DFT results

## tetragonal Na₂BeSi₂O₆ (space group I-42m)
DFT-r2SCAN results
average volume per atom: 15.5 Å³/atom
expt.: Na2BeSi2O6 (Fddd): volume 11.59 Å³/atom (diffraction)